Computed values

At the r²SCAN+D3(BJ)-ATM level, BaHfSiO5 in C2/c shows a mean electronic relative permittivity of 3.458 and a long-wavelength refractive index (mean over directions) of 1.859.

According to rVV10, Ge4TeSSe6 in P3m1 has a formation energy of -0.07 eV per atom.

According to r²SCAN+D3(BJ), P in Amm2 ((001)-plane biaxial strain: -2%) has an energy relative to the unstrained cell of 6.700 meV/atom and a mean in-plane stress, positive in tension of -2.569 GPa.

At the DFT (PBEsol) level, L12 AuCu3 in Pm-3m shows a density of states within about 0.2 eV of the Fermi level of 0.262 states/eV per atom and a mean Fermi velocity of 8.518 10⁵ m/s.

At the hybrid DFT (HSE06) level, stannite-type Cu2CdSnSe4 shows a volume of 24.8 Å³ per atom. When Cu2CdSnSe4 (I-42m) is measured, the volume is 24.26 Å³/atom (diffraction).

According to r²SCAN+D3(BJ), In3Ga3SSe5 in Cm (+0.5% biaxial strain in the (001) plane) (remark: without LO-TO splitting) has a highest zone-center phonon frequency of 319 cm⁻¹.

At the DFT (LDA) level, LiNbPtZn in F-43m shows a formation energy of -0.50 eV per atom.

According to DFT (r2SCAN), Be2Hg2ZnS5 in I-4m2 (-3.6% uniaxial deformation along [110]) has a mean transverse strain of 1.301 %.

At the DFT (PBEsol) level, EuSi2 in I4/mmm shows a net magnetic moment of 2.24 μB per atom.

At the DFT (r2SCAN) level, Nb2Pt in I4/mcm shows a resistivity from phonons at 300 K (in the basal plane) of 58.70 μΩ cm, a resistivity from phonons at 300 K (along c) of 46.82 μΩ cm, an electron-phonon coupling constant λ of 0.572 and an electrons' mean free path at 300 K of 2.780 nm.

According to DFT (LDA), Pb2P2Te5 in P-3m1 has a shear modulus (Hill average) of 33.58 GPa, a Young's modulus (Hill average) of 83.03 GPa, an elastic constant C11 of 103.0 GPa, an elastic constant C12 of 22.81 GPa, an elastic constant C13 of 38.70 GPa and an elastic constant C33 of 68.92 GPa.

At the OFR2 level, Ba2SrPbPt2O6 in Cm shows a calculated smallest direct gap of 1.012 eV.

According to DFT (PBEsol), Na2LiO3 in Cm has a static dielectric constant of 5.6.

At the vdW-DF3-opt1 level, CdCo2P2 in I4/mmm shows a lowest optical phonon at the zone centre (negative if imaginary) of 117.3 cm⁻¹.

According to hybrid DFT (HSE06), RbKPdC2 in P3m1 has a lattice constant a of 5.296 Å, a lattice constant c of 5.278 Å, a density of 3.304 g/cm³ and a mean distance to the nearest neighbour of 2.145 Å.

According to vdW-DF, Ba2La2O2S3 in C2/m has a mean electron effective mass of 0.83 electron masses.

According to DFT (r2SCAN), Li2TlI3 in P-4m2 (remark: without LO-TO splitting) has a highest zone-center phonon frequency of 351 cm⁻¹.

According to r²SCAN+rVV10, Ba4Li3AgSb4 in Imm2 has a volume of 31.4 Å³ per atom.

At the DFT (PBEsol) level, Sc2InAl3N6 in P3m1 shows an elastic Debye temperature of 818.0 K.

At the DFT (PBEsol) level, Ru2HfGe2 in I4/mmm shows a bulk modulus of 189 GPa.

According to DFT (r2SCAN), Ra2YSbO6 in Fm-3m has a mean electron effective mass of 0.37 electron masses.

According to DFT (r2SCAN), Sn2GeSi in Fmm2 (-1.5% biaxial strain in the (100) plane) has a lattice constant a of 4.287 Å, a lattice constant b of 10.86 Å, a lattice constant c of 9.908 Å, a density of 4.868 g/cm³, a mean distance to the nearest neighbour of 2.535 Å and a shortest distance from Si to its first shell of neighbours of 2.469 Å.

According to hybrid DFT (HSE06), W3Te4 in P63/m (+3% uniaxial deformation along [1-100]) has a calculated band gap of 0.00 eV.

At the DFT (PBEsol) level, AgAuAl2O4 in P-6m2 (+1% uniaxial deformation along [0001]) shows a lowest optical phonon at the zone centre (negative if imaginary) of 59.77 cm⁻¹, a mean lattice thermal conductivity at 300 K of 34.22 W/(m K), a lattice thermal conductivity across the c axis at 300 K of 39.72 W/(m K), a lattice thermal conductivity along the c axis at 300 K of 23.21 W/(m K) and a mean lattice thermal conductivity at 300 K with a single isotope of each element of 34.45 W/(m K).